NiAs-type NiSb; DFT-PBE; V/N 18 A^3/atom [measured: volume 17.28 Å³/atom (diffraction)]
LiRhIn2 (space group Fm-3m); PET-OMAD-S (machine-learned potential); V/N 17 A^3/atom